Simulation summary

[TPSS] 3C-SiC (F-43m): computed Eg = 1.48 eV [experimental value: band gap 2.3 eV (3C, indirect)]
[r2SCAN meta-GGA] PbBi5 (P-62m), at 1.5 GPa: computed Eg = 0.00 eV
[r2SCAN meta-GGA] Na2PbSiO4 (Pmmm): computed Eg = 0.00 eV
[r2SCAN meta-GGA] TiMoRu3Ni3 (P4mm): computed Eg = 0.00 eV
[HSE06 hybrid DFT] zinc blende BP: computed Eg = 2.00 eV [experimental value: band gap 2.2 eV (powder, optical spectroscopy)]
[SCAN] Ti2TaHfSi4 (Pmmm): computed Eg = 0.00 eV
[DFT-LDA] Ca2BiTaO6 (P21/c), at 16 GPa: computed Eg = 0.00 eV
[DFT (PBEsol)] Hf6CoNi3Si6 (Cm): computed Eg = 0.00 eV
[RPBE] MnFe2Ni9 (P-3m1): computed Eg = 0.00 eV
[DFT (PBEsol)] AlGa2N3 (Cc), -0.5% [100] uniaxial strain: computed Eg = 2.46 eV [experimental value: AlGa2N3 (alloy, P63mc): band gap 4.09 eV (film, photoluminescence peak)]
[r2SCAN meta-GGA] MnTe (Fm-3m), (111) plane strained biaxially by +1% (remark: not the ground state): computed Eg = 0.00 eV [experimental value: unstrained MnTe (NiAs type, P63/mmc): optical gap 1.3 eV (bulk, p-d transition)]
[PBE0] 1T-HfSe2 (P-3m1), under +2.4% shear between [11-20] and [0001]: computed Eg = 1.59 eV [experimental value: unstrained HfSe2 (P-3m1): band gap 1.13 eV]
[DFT (PBE)] Pb2TeSe (P4/mmm) (remark: doubtful: the gap is so narrow that the bands may be crossed or inverted): computed Eg = 0.11 eV [experimental value: PbSe0.5Te0.5 (alloy, Fm-3m): band gap 0.3 eV (300 K, optical gap)]
[HSEsol] BaHg2CTe (P3m1): computed Eg = 0.00 eV
[DFT (PBE)] GaAlN2 (P3m1), in the InAlN2 lattice: computed Eg = 1.56 eV
[r2SCAN meta-GGA] Nb3Te4 (P63/m): computed Eg = 0.00 eV [experimental value: band gap 0 eV (Nb3Te4 type, a metal, no gap)]
[HSEsol] ZnIn2SiO6 (P-6m2): computed Eg = 0.53 eV
[DFT (PBEsol)] Li2CrO4 (Cmcm): computed Eg = 2.47 eV
[PBE0@PBE] Hg2BrI (I4mm), (110) plane strained biaxially by +3%: computed Eg = 2.94 eV
[HSE06@PBE] SnGeSe2 (Pmc21), -4.5% [100] uniaxial strain: computed Eg = 0.92 eV
[HSE06@PBE] SrPbSn2O6 (P4/mmm): computed Eg = 2.78 eV
[RPBE] ZnO (F-43m), -1.5% uniaxial strain along [111]: computed Eg = 0.93 eV [experimental value: unstrained ZnO (zinc blende, F-43m): band gap 3.27 eV]
[DFT (PBE)] Pd6Ge2Si (P-62m): computed Eg = 0.00 eV
[WC] NbO2 (I41/amd), at 6 GPa: computed Eg = 0.00 eV [experimental value: NbO2 (I41/a) at ambient pressure: band gap 0.88 eV]